First-principles data

TaBeBO5 (space group P4/nmm) by r2SCAN → average volume per atom 10.0 Å3/atom
Ga2Pd3O9 (space group C2/m) by r2SCAN → average volume per atom 13.6 Å3/atom
GeWO4 (space group C2/m) by r2SCAN → average volume per atom 10.2 Å3/atom
Sn6Tl2ThBa3 (space group P-3m1) by vdW-DF-cx → average volume per atom 32.7 Å3/atom
BAsO3 (space group P2_12_12_1) by r2SCAN → average volume per atom 14.0 Å3/atom
SnAs2 (space group Pbam) by HSE06 → average volume per atom 28.6 Å3/atom
Ta5AlGe2 (space group I4/mcm) by r2SCAN → average volume per atom 16.7 Å3/atom
Ta2O3Cl3 (space group Amm2) by HSEsol → average volume per atom 24.1 Å3/atom
TiTe3 (space group P2_1/m) by r2SCAN+rVV10 → average volume per atom 27.4 Å3/atom
WAs2Te2 (space group R3m) by r2SCAN+rVV10 → average volume per atom 25.6 Å3/atom
V2PdCa2O8 (space group P-1) by r2SCAN+rVV10 → average volume per atom 13.3 Å3/atom
SnO (space group P-43n) by r2SCAN+rVV10 → average volume per atom 18.9 Å3/atom; vs measured: SnO (P4/nmm): volume 17.48 Å³/atom (diffraction)
PdRh2Si (space group Pnma) by r2SCAN → average volume per atom 13.7 Å3/atom
Co3Fe (space group P6_3/mmc) by r2SCAN → average volume per atom 11.1 Å3/atom
Tl2ZnSiTe4 (space group I-42m) by r2SCAN+rVV10 → average volume per atom 30.2 Å3/atom
MoGa6O12 (space group R-3) by r2SCAN → average volume per atom 9.9 Å3/atom